1. ordered Sn0.25Si0.75O2 [C2, #5]: DFT (PBEsol) atomic volume 15.6 Å³/atom
2. Se4 Sn3 Te2 [P-3m1, #164], ε_biax = +1% in the (0001) plane: PBE+D3(BJ) atomic volume 27.1 Å³/atom
3. K2NiF4-type C2S [I4/mmm, #139], ε_biax = -1% in the (110) plane: MACE-MPA-0 (machine-learned potential) atomic volume 10.8 Å³/atom [experimental value: unstrained Ca2SiO4 (P21/c): volume = 12.32 Å³/atom (diffraction)]
4. AgCu3O2 [Cmce], -1% biaxial strain in the (001) plane: PET-OMAD-S (machine-learned potential) atomic volume 13.8 Å³/atom
5. ordered Hf0.5Ti0.5Te2 [Pc, #7]: DFT (LDA) atomic volume 26.0 Å³/atom
6. Co3 Ta1 [R-3m, #166], +1.5% [0001] uniaxial strain: EAM (force field) atomic volume 12.3 Å³/atom [experimental value: unstrained Co3 Ta1 (R-3m): volume = 12.21 Å³/atom (diffraction)]
7. Al1 N1 Ti2 [P6_3/mmc, #194], ε_biax = +1% in the (10-10) plane: SevenNet-0 (machine-learned potential) atomic volume 13.4 Å³/atom
8. Al2TeO6 [P42/mnm]: DFT (PBE) atomic volume 10.0 Å³/atom
9. Ca1 Cl1 Mo1 Te2 [I-4m2, #119]: PET-OMat-S (machine-learned potential) (remark: doubtful: it relaxed to a cell whose proportions differ from the given one's by over 8%) atomic volume 31.5 Å³/atom
10. Co6 Ta1 W1 [P-6m2, #187]: PET-OMat-S (machine-learned potential) atomic volume 11.7 Å³/atom
11. Cd3SeTe2 [P3m1], P3m1 order with 33% unlike pairs: DFT (PBE) atomic volume 34.2 Å³/atom
12. titanium monosilicide (TiSi) [Cmmm, #65], -1.6% [001] uniaxial strain: DFT (PBE) atomic volume 14.6 Å³/atom
13. Gd5Cd2Sb6 [Pbam]: PBE+U atomic volume 29.2 Å³/atom
14. Al3PAs2 [P3m1]: PET-OMAD-S+D3(BJ) (machine-learned potential) atomic volume 21.5 Å³/atom
15. O6 Pb1 Sr2 Zr1 [P4/mmm, #123]: SevenNet-l3i5 (machine-learned potential) atomic volume 15.2 Å³/atom
16. aluminium niobate (AlNbO4) [P-4m2, #115]: DFT (PBEsol) atomic volume 9.7 Å³/atom
17. Cd1 Hg1 S1 Te1 [P-4m2, #115]: DFT (PBE) atomic volume 31.2 Å³/atom
18. Ge2 Ir1 Ni2 Pd1 Si2 [Pm, #6], ε_biax = -0.75% in the (001) plane: DFT (PBEsol) atomic volume 13.7 Å³/atom
19. ordered Ba0.5Ca0.5F2 [R-3m, #166]: DFT (PBEsol) atomic volume 16.5 Å³/atom
20. Cu12 Sb1 Sn3 [Pmm2, #25], ε_biax = -0.75% in the (001) plane: DFT (PBE) atomic volume 14.7 Å³/atom
21. Sn2Ge2SeTe3 [Pm], +0.5% biaxial strain in the (001) plane: rev-vdW-DF2 atomic volume 29.3 Å³/atom
22. zinc germanium nitride (ZnGeN2) [R3m, #160], 12 GPa: PET-OMAD-S+D3(BJ) (machine-learned potential) atomic volume 10.6 Å³/atom [experimental value: ZnGeN2 (Pna21) at ambient pressure: volume = 11.40 Å³/atom (diffraction)]
23. Al2 Mg3 N4 [C2/c, #15], +1.5% [001] uniaxial strain: PBE+D3(BJ) atomic volume 10.7 Å³/atom
24. Al1 In1 Te3 [P6_3/mmc, #194], 2 GPa: PBE+D3(BJ) atomic volume 29.9 Å³/atom
25. Lu8Te [P-62m], -3% uniaxial strain along [11-20]: PET-OMat-S (machine-learned potential) atomic volume 28.5 Å³/atom [experimental value: unstrained Lu8Te (P-62m): volume = 28.74 Å³/atom (diffraction)]
26. Li2SrTa2S7 [I4/mmm], at 2 GPa: DFT (PBE) atomic volume 19.8 Å³/atom
27. bcc molybdenum: DFT (PBE) atomic volume 15.8 Å³/atom [experimental value: volume = 15.57 Å³/atom (diffraction)]
28. Fe3 Mn1 [Cmmm, #65]: SevenNet-0 (machine-learned potential) atomic volume 10.8 Å³/atom
29. La1 Pd2 Si2 [I4/mmm, #139]: CHGNet 0.3.0 (machine-learned potential) atomic volume 18.5 Å³/atom
30. Al1 B4 P5 [R3m, #160]: PET-MAD-S 1.6 (machine-learned potential) atomic volume 13.1 Å³/atom
31. As1 Cu1 F3 Li4 [P6/mmm, #191], 3 GPa: MACE-MPA-0 (machine-learned potential) atomic volume 13.1 Å³/atom
32. forsterite (magnesium orthosilicate) [Pnma, #62]: PBE+D3 atomic volume 10.6 Å³/atom [experimental value: volume = 10.37 Å³/atom (298 K, diffraction)]